DFT results

DFT (LDA) predicts that a neutral Te vacancy (next to 3 Cd and 1 Mn) in CdMnTe2 (Cm) (32-atom cell, from the pure elements) (remark: doubtful: it includes the strain energy of another functional's geometry) has a ΔEf of 2.9 eV.

WC gives the (1 1 0) face of B1 ZrN (t_film = 9.7 Å) (remark: doubtful: it includes the strain energy of another functional's geometry) a γ_surf of 2.8 J/m^2.

PET-OMAD-S (machine-learned potential) gives the (11-20) surface of In2PSb (R-3m) (6.0 Å film) a γ_surf of 0.6 J/m^2.

DFT-PBEsol gives the (110) surface of CrFe2Al (Fm-3m) (4.0 Å film) (remark: doubtful) an average nearest-neighbor distance of 2.295 Å, a geometric slab thickness excluding atomic radii of 2.668 Å and a shortest interatomic contact of 2.222 Å.

DFT-PBE gives the (11-20) face of NiFe (R-3m) (t_film = 3.7 Å) a density of states N(E) averaged over approximately EF ± 0.2 eV of 1.198 states/eV per atom, a spin polarization ratio near the Fermi energy of -66.09 % and a maximum local spin moment of 3.000 μ_B.

HSE06@PBE gives the (0 1 0) face of In2GaP2As (Imm2) (t_film = 12.2 Å) an electron affinity χ of 3.6 eV.

DFT (r2SCAN) gives the (001) surface of IrPd2NiGe2 (P-4m2) (6.4 Å film) a calculated energy band gap of 0.0 eV.

SevenNet-l3i5 (machine-learned potential) gives the (1 1 0) face of pretulite (ScPO4) (t_film = 9.3 Å) a γ_surf of 0.8 J/m^2.

DFT-PBEsol gives LaYNb2O8 (C2) a unit-cell edge length a of 7.117 Å, a b of 11.15 Å, a unit-cell parameter c of 5.104 Å, a crystal density of 5.869 g/cm³, an average nearest-neighbor distance of 1.954 Å and a conventional unit-cell parameter β of 130.8 degrees.

DFT-PBEsol gives a neutral H interstitial in VF2 (P42/mnm) (under +0.5% of biaxial strain in the (001) plane, 24-atom cell) a largest displacement magnitude among host-lattice atoms of 0.359 Å.

PET-OMat-S (machine-learned potential) predicts that the (1 0 0) face of W2MoSi6 (C2/m) (t_film = 15.6 Å) has a γ_surf of 2.2 J/m^2.

vdW-DF2 predicts that the (0 1 0) face of ordered Hf0.5Ti0.5Ge (Amm2) (t_film = 7.6 Å) has a calculated energy band gap of 0.0 eV.

optB88-vdW predicts that the (1 1 1) face of cubic diamond (C) (hydrogen-terminated film, 8.2 Å thick) (remark: doubtful: it includes the strain energy of another functional's geometry) has an excess energy per unit surface area vs. the bulk and free H2 molecules of -0.645 J/m^2.

HSE06@PBE gives a (11-20) film of KBiS2 (about 10 Å thick) an E_vac − E_VBM of 4.8 eV.

HSE06@PBE predicts that AuGaGeSe4 (I-4) has a calculated largest Eg near the Fermi energy of 1.255 eV and a calculated highest occupied to lowest unoccupied eigenvalue gap of 1.255 eV.

DFT (r2SCAN) predicts that a neutral Mo monovacancy (V_Mo) in Hf3ZrMoWN6 (R3) (48-atom simulation cell) (remark: doubtful: the cell's symmetry or starting geometry may have kept it from a lower structure) has a largest displacement magnitude among host-lattice atoms of 0.435 Å.

DFT-PBEsol predicts that the (110) surface of SnGe (F-43m) (6.5 Å film, hydrogen-capped) has an excess energy per unit surface area vs. the bulk and free H2 molecules of 0.427 J/m^2.

rVV10 predicts that a 2D sheet of orthorhombic GeS (1L nanosheet) has an electron affinity χ of 3.4 eV. In experiments on GeS (Pnma), the electron affinity is 4.11 eV (photoemission ionisation energy minus band gap).

HSE06@PBE gives a 2D sheet of WSeS (C2/m) (number of layers: 3) an electron affinity χ of 3.5 eV.

DFT-PBEsol gives substitutional Zr on the Ta site (Zr_Ta) (site 1 of 2) in LaYTa2O8 (P2) (substitution level 1/4) a total magnetic moment per cell of 0.944 μ_B and a maximum local spin moment of 0.106 μ_B.

LDA+SOC predicts that a neutral Th-on-Rh antisite in ThRh3 (Pm-3m) (32-atom cell, Th-rich) (remark: doubtful: it includes the strain energy of another functional's geometry) has a ΔEf of -1.0 eV.

DFT (r2SCAN) predicts that MgCd2Zn3O6 (C2) has a calculated energy band gap of 1.0 eV.

DFT-PBE gives the (110) surface of rock-salt TaC (Fm-3m) (11.0 Å film) (remark: doubtful: it includes the strain energy of another functional's geometry) a γ_surf of 3.2 J/m^2. Measurements on TaC (phase not stated) find a mean surface energy of 1.29 J/m² (1373 K).

DFT-PBE gives tetragonal ZrO2 a unit-cell edge length a of 3.621 Å, a unit-cell parameter c of 5.283 Å, a crystal density of 5.908 g/cm³, an average nearest-neighbor distance of 2.077 Å and a shortest interatomic contact of 2.077 Å. Measurements on it find a = 5.11 Å (tetragonal, face-centred fluorite-type cell) and a density of 6.1 g/cm³ (tetragonal, theoretical density).

hybrid DFT (HSE06) predicts that substitutional Bi on the Sn site (Bi_Sn) in CdSnF6 (R-3) (biaxial ε∥ = +3% on (0001), doping level 1/4) has a calculated largest Eg near the Fermi energy of 2.942 eV, a calculated highest occupied to lowest unoccupied eigenvalue gap of 1.405 eV, a total magnetic moment per cell of 1 μ_B and a maximum local spin moment of 0.149 μ_B.

PBE0@PBE predicts that a neutral O monovacancy (V_O) (site 1 of 3) in monoclinic CsH2PO4 (P21/m) (32-atom simulation cell) has a calculated largest Eg near the Fermi energy of 8.004 eV and a calculated highest occupied to lowest unoccupied eigenvalue gap of 8.004 eV.

DFT (LDA) predicts that the (10-10) surface of NbSiC2 (P63mc) (8.2 Å film) has an average nearest-neighbor distance of 1.894 Å, a geometric slab thickness excluding atomic radii of 7.690 Å and a shortest interatomic contact of 1.788 Å.

DFT-PBE predicts that a neutral Cd monovacancy (V_Cd) (next to 8 Cd) in NaCd3 (Fm-3m) (32-atom simulation cell) has an average outward relaxation of the first-neighbor shell around the defect of -0.156 Å and a largest displacement magnitude among host-lattice atoms of 0.156 Å.

DFT-PBE predicts that ordered InP0.6As0.4 (I-4m2) has an elastic stiffness constant C44 of 37.51 GPa, a Voigt-Reuss-Hill Poisson ratio ν_VRH of 0.280, an empirically predicted hardness HV of 4.290 GPa, a longitudinal sound velocity vl (polycrystalline) of 4.350 km/s, a speed of sound (shear waves, polycrystal) of 2.406 km/s and a θD from the mean sound velocity of 264.0 K.

vdW-DF-C09 gives a neutral P monovacancy (V_P) in LiFeP (P4/nmm) (24-atom simulation cell) a density of states N(E) averaged over approximately EF ± 0.4 eV of 0.542 states/eV per atom, a spin polarization ratio near the Fermi energy of -26.75 %, a total magnetic moment per cell of 5.738 μ_B and a maximum local spin moment of 1.649 μ_B.

DFT-PBE gives the (010) surface of RbK5Cl6 (C2/m) (13.4 Å film) an E_vac − E_VBM of 5.8 eV.

DFT-PBEsol gives the (0 1 0) face of CoAgAs4 (P21/c) (t_film = 12.0 Å) a calculated energy band gap of 0.0 eV.